DFT results

With PET-OMat-S+D3(BJ) (machine-learned potential), we obtain for Sb4S4BrI3 (Pm) a shear modulus (Hill average) of 12.26 GPa, a Young's modulus (Hill average) of 30.97 GPa and a Poisson's ratio (Hill average) of 0.263.
With PET-OMat-S (machine-learned potential), we obtain for the cesium lithium indium chloride Cs2LiInCl6 (P4/mmm, #123) a shear modulus (Hill average) of 10.77 GPa, a Young's modulus (Hill average) of 26.46 GPa, an elastic constant C11 of 44.46 GPa, an elastic constant C12 of 12.52 GPa, an elastic constant C13 of 8.45 GPa and an elastic constant C33 of 16.47 GPa.
Calculations on GeSi9 (R3m) with PET-OMat-S (machine-learned potential) yield a shear modulus (Hill average) of 58.91 GPa, a Young's modulus (Hill average) of 143.3 GPa, an elastic constant C11 of 170.7 GPa, an elastic constant C12 of 45.52 GPa, an elastic constant C13 of 36.47 GPa and an elastic constant C33 of 178.5 GPa.
With PET-OMat-S (machine-learned potential), we obtain for cadmium(II) selenide (CdSe) (F-43m, #216) (lattice fixed to that of CdS) a shear modulus (Hill average) of 9.51 GPa, a Young's modulus (Hill average) of 27.47 GPa, an elastic constant C11 of 87.16 GPa, an elastic constant C12 of 78.13 GPa and an elastic constant C44 of 15.59 GPa. In the lab, CdSe (F-43m) shows a Young's modulus of 53 GPa (film, on GaSb (211)B substrate, nanoindentation). In the lab, unstrained CdSe (P63mc) shows a shear modulus of 15.29 GPa (polycrystal, 295 K, from pulse-echo speeds of sound).